Calculated properties

Task: estimate the PBEsol result for NiCoSi4 (space group P4/mmm).
Answer: cell volume per atom 13 Å³/atom

Q: What does PBEsol give for Ge3SiO8 (space group C2/m) (+1.5% uniaxial strain along [100])?
A: The cell volume per atom is 9 Å³/atom.

Q: What does revPBE give for Hg1 S1 Te1 Zn1 (space group P3m1)?
A: The cell volume per atom is 30 Å³/atom.

Q: What does PBE give for intermetallic FeAl (space group Pm-3m) (under biaxial strain of +2.4% in the (001) plane)?
A: The cell volume per atom is 12 Å³/atom.
Experimentally, unstrained FeAl (Pm-3m) has a volume of 12.32 Å³/atom (diffraction).

Q: What does PBEsol give for InGa3O6 (space group Pc)?
A: The cell volume per atom is 10 Å³/atom.

Task: estimate the PBEsol result for Mg2CdZnS4 (magnesium cadmium zinc sulfide) (space group Cm).
Answer: cell volume per atom 22 Å³/atom

Q: What does MACE-MPA-0 (machine-learned potential) give for intermetallic Ag5CuSn2 (space group Pmm2) (under biaxial strain of +3% in the (001) plane)?
A: The cell volume per atom is 19 Å³/atom.

Task: estimate the PBEsol result for intermetallic PtNi3Al4 (space group Pm).
Answer: cell volume per atom 13 Å³/atom

Q: What does SevenNet-l3i5 (machine-learned potential) give for LuO2 (lutetium oxide) (space group P4/nmm)?
A: The cell volume per atom is 11 Å³/atom.

Task: estimate the SevenNet-l3i5 (machine-learned potential) result for LiAlSn2O6 (lithium aluminum tin oxide) (space group Pmm2).
Answer: cell volume per atom 13 Å³/atom

Q: What does r2SCAN+rVV10 give for rhombohedral GeSb2Te4?
A: The cell volume per atom is 31 Å³/atom.

Q: What does MACE-MPA-0 (machine-learned potential) give for ZrNiSi2 (zirconium nickel silicide) (space group Pmn2_1) (under biaxial strain of -0.5% in the (001) plane)?
A: The cell volume per atom is 14 Å³/atom.

Q: What does PBEsol give for Cu3Au-type MnNi3?
A: The cell volume per atom is 11 Å³/atom.
In the lab, it shows a volume of 11.60 Å³/atom (diffraction).

Q: What does PBE give for paraelectric LiNbO3 (space group R-3c)?
A: The cell volume per atom is 11 Å³/atom.
As measured, it has a volume of 10.29 Å³/atom (diffraction).

Q: What does PBE give for Ge2 Hf1 Se8 Zr1 (space group C222) (under 1 GPa pressure) (remark: doubtful: it relaxed to a cell whose proportions differ from the given one's by over 8%)?
A: The cell volume per atom is 27 Å³/atom.

Q: What does GFN1-xTB (tight binding) give for SnSi3 (tin silicide) (space group Pmma)?
A: The cell volume per atom is 24 Å³/atom.

Task: estimate the r2SCAN result for C1 Ge5 Hf2 Si4 (space group P3m1).
Answer: cell volume per atom 19 Å³/atom

Task: estimate the PET-MAD-S 1.6 (machine-learned potential) result for Cs2NaInI6 (space group P4/mmm) (at 0.5 GPa).
Answer: cell volume per atom 43 Å³/atom

Q: What does MACE-MPA-0 (machine-learned potential) give for Ge3 Pt8 Si1 (space group Pmm2) (remark: doubtful: it relaxed to a cell whose proportions differ from the given one's by over 8%)?
A: The cell volume per atom is 16 Å³/atom.

Q: What does revPBE give for Ta (space group Im-3m)?
A: The cell volume per atom is 19 Å³/atom.
Experimentally, Ta (Im-3m) has a volume of 18.06 Å³/atom (diffraction).

Task: estimate the PBE+D3(BJ) result for In3GaSe4 (indium gallium selenide) (space group Pm).
Answer: cell volume per atom 28 Å³/atom

Q: What does r2SCAN give for HfNb2TiO8 (hafnium niobium titanium oxide) (space group Pm) (under 8 GPa pressure)?
A: The cell volume per atom is 11 Å³/atom.

Task: estimate the rev-vdW-DF2 result for HfZr2VS8 (hafnium zirconium vanadium sulfide) (space group P3m1).
Answer: cell volume per atom 21 Å³/atom

Q: What does PBEsol give for TiMoN (space group Fdd2)?
A: The cell volume per atom is 12 Å³/atom.